DFT results

| Compound | Symmetry | System | Functional | Remark | Result | experiment |
|---|---|---|---|---|---|---|
| RuNiGe$_2$ | #26 | (010) facet, film thickness 12.3 Å | DFT-PBEsol | - | surface energy per unit area 2.75 J/m^2 | - |
| Ga$_2$S$_3$ | #44 | (100) facet, film thickness 5.4 Å | MACE-MPA-0 (machine-learned potential) | - | surface energy per unit area 0.39 J/m^2 | - |
| SnSiO4 | P-421m | (100) surface, 4.5 Å film | DFT (LDA) | - | ionization energy 8.17 eV | - |
| ordered YInAl$_{1.5}$Ga$_{0.5}$O$_6$ | #146 | - | DFT (r2SCAN) | doubtful: it includes the strain energy of another functional's geometry | formation energy per atom -2.79 eV/atom | - |
| TiPt$_3$ | - | (111) thin film, ≈9-Å-thick layer | vdW-DF-cx | - | calculated band-gap energy 0.00 eV | - |
| awaruite (Ni$_3$Fe) | - | Mn incorporated on the Fe sublattice (Mn$_{\mathrm{Fe}}$), on 1 of 8 sublattice sites | DFT-PBE | - | a 3.547 angstrom; mean dopant-site bond length (CN = 12) 2.525 angstrom; ΔV$_{atom}$/V$_{atom}$ 0.199 % | - |
| Y$_2$GaSn$_2$As | #38 | (010) facet, film thickness 6.6 Å | DFT-PBE | - | electronic density of states near the Fermi level (within about 0.2 eV) 0.709 states/eV per atom | - |
| ordered Hf$_{0.25}$Zr$_{0.75}$O$_2$ | #25 | neutral O vacancy defect (v$_{\mathrm{O}}$) (site 2 of 6), simulation box of 24 atoms | DFT-PBEsol | - | greatest distance moved by any host atom 0.095 angstrom | - |
| Sn$_2$PbSi | #11 | Sb incorporated on the Pb sublattice (Sb$_{\mathrm{Pb}}$), on 1 of 8 sublattice sites | DFT-PBEsol | - | electronic density of states near the Fermi level (within about 0.4 eV) 0.172 states/eV per atom | - |
| CsKAgInCl6 | F-43m | - | DFT-PBE | doubtful: it includes the strain energy of another functional's geometry | formation energy per atom -1.38 eV/atom | - |
| Al$_5$GaTe$_2$Se$_4$ | - | two-dimensional crystal | DFT (LDA) | doubtful | ionization energy 5.89 eV | - |
| MoSeTe | #156 | two-dimensional crystal, 2-layer-thick film | HSE06@PBE | - | electron affinity (EA) 3.21 eV | - |
| BN | Fmm2 | sheet, 5 layers | HSE06@PBE | - | electron affinity (EA) 1.06 eV | BN (cubic, F-43m): electron affinity = -0.3 eV |
| InGa2AlO6 | Cm | neutral O vacancy (site 1 of 6), 30-atom cell | HSE06@PBE | - | calculated widest DOS gap near the Fermi level E$_F$ 3.072 eV; calculated energy separation between the highest filled and lowest empty states 3.072 eV | - |
| alpha-GeSe | Pnma | sheet, 2 layers | DFT (LDA) | - | electron affinity (EA) 3.74 eV | GeSe (Pnma): electron affinity = 4.27 eV (ionisation energy less the band gap) |
| Ta2WMoP4 | Amm2 | As substituting for P (next to 1 Mo, 4 Ta and 1 W), 1 in 12 | DFT (r2SCAN) | - | a 3.282 angstrom; b lattice parameter 6.514 angstrom; unit cell dimension c 11.39 angstrom; mean dopant-site bond length (CN = 6) 2.552 angstrom; ΔV$_{atom}$/V$_{atom}$ 0.908 % | - |
| SnPtS$_4$ | #10 | - | HSE06@PBE | - | calculated E$_g$ (direct) 1.695 eV | - |
| ZrSSe | #74 | P incorporated on the Se sublattice (P$_{\mathrm{Se}}$), on 1 of 8 sublattice sites | DFT (r2SCAN) | - | calculated widest DOS gap near the Fermi level E$_F$ 0.236 eV; calculated energy separation between the highest filled and lowest empty states 0.000 eV | ZrSSe (P-3m1): band gap = 1.46 eV (single crystal, n-type, approximate) |
| ordered CdBr$_{0.5}$Cl$_{1.5}$ | #42 | - | PBE+D3(BJ) | - | density ρ 3.802 g/cm3; mean distance to the closest neighbouring atom 2.517 angstrom; a 8.037 angstrom; b lattice parameter 8.174 angstrom; unit cell dimension c 10.93 angstrom; mean nearest-neighbour (NN) distance of chlorine for a coordination number of 2 2.498 angstrom | - |
| ZrOSe | #198 | (001) facet, film thickness 11.6 Å | DFT (r2SCAN) | - | surface energy per unit area 1.27 J/m^2 | - |
| WMoReS$_6$ | #8 | - | r2SCAN+D3(BJ) | - | electronic density of states near the Fermi level (within about 0.2 eV) 0.409 states/eV per atom | - |
| LaTe$_3$ | - | Se incorporated on the Te sublattice (Se$_{\mathrm{Te}}$) (4-fold site) in a sheet, on 1 of 24 sublattice sites | PET-OMat-S (machine-learned potential) | doubtful: the cells may differ in a second way, such as a distortion that only some of them made, so their differences needn't come from the stated change | substitution energy -0.58 eV | - |
| Mo$_2$CoS$_4$ | #12 | (100) facet, film thickness 16.9 Å | DFT-PBEsol | - | electronic density of states near the Fermi level (within about 0.2 eV) 0.603 states/eV per atom | - |
| HfS$_3$ | #11 | two-dimensional crystal, 2-layer-thick film | DFT (LDA) | - | electron affinity (EA) 5.15 eV | - |